Calculated properties

orthorhombic Sn2Si3CGe4 (010) surface in Imm2, #44, film thickness 4.0 Å by PET-OMat-S (machine-learned potential) -> specific surface energy 0.67 J/m²
ε-gallium selenide by DFT (LDA) -> mean atomic volume 23.5 A^3/atom; vs lab value: volume 24.14 Å³/atom (diffraction)
orthorhombic Al3InAs2Sb2 in Fmm2, #42 by r²SCAN+D3(BJ) -> harmonic average of the effective mass of holes over crystal directions 0.184 mₑ
GeSi3 in Cmcm, (001) surface, 3.9 Å film, hydrogen-capped by DFT-PBEsol -> computed band gap 2.05 eV
sinoite (disilicon dinitride oxide), (010) surface, film thickness 11.1 Å by DFT (LDA) -> electron affinity χ 3.59 eV
hexagonal tantalum phosphide in P-6m2, #187 by DFT-r2SCAN (remark: doubtful: it includes the strain energy of another functional's geometry) -> formation energy from the elements -1.00 eV/atom
orthorhombic Ta2NbCN2 in Amm2, #38 by DFT-r2SCAN -> mean atomic volume 11.7 A^3/atom
hexagonal tungsten mononitride in P-6m2, #187, neutral N vacancy, 36-atom supercell, W-rich conditions by PET-OMat-S (machine-learned potential) -> formation energy E_f 0.03 eV
hexagonal aluminium vanadate in P6_3mc, #186, Pb atom occupying an Al lattice site, substituted fraction x = 1/6 by DFT-PBE -> cell spin magnetic moment 1 Bohr magnetons, largest atomic spin magnetic moment 0.219 Bohr magnetons
tetragonal GeS2 in I-42d, (110) surface, 9.8 Å film by MS2 -> electron affinity χ 4.52 eV
rhombohedral scandium gallium oxide (ScGaO3) in R-3, #148, Sn atom occupying a Sc lattice site, substituted fraction x = 1/8 by DFT-PBE (remark: doubtful) -> substitutional energy 6.43 eV
intermetallic CaMg, thin film exposing the (11-20) face, t_film ≈ 7 Å, surface ∥ parent {110}_cubic, outermost Ca → Li by DFT (LDA) -> N(E) within ~0.2 eV of E_F 0.878 states/eV per atom
rhombohedral indium gallium aluminum antimonide (In2Ga2AlSb5) in R3m, #160, (11-20) surface, film thickness 9.0 Å by DFT-r2SCAN -> electron affinity χ 3.88 eV
orthorhombic chromium tantalate (010) surface in Cmmm, #65, film thickness 6.6 Å by PET-OMat-S (machine-learned potential) -> specific surface energy 0.52 J/m²
GaAlPSb in R3m, (11-20) surface, 8.3 Å film by DFT (LDA) (remark: doubtful: it includes the strain energy of another functional's geometry) -> specific surface energy 0.75 J/m²
SnPtS2Se2 in C2/m, sheet, 2 layers by HSE06@PBE -> electron affinity χ 4.68 eV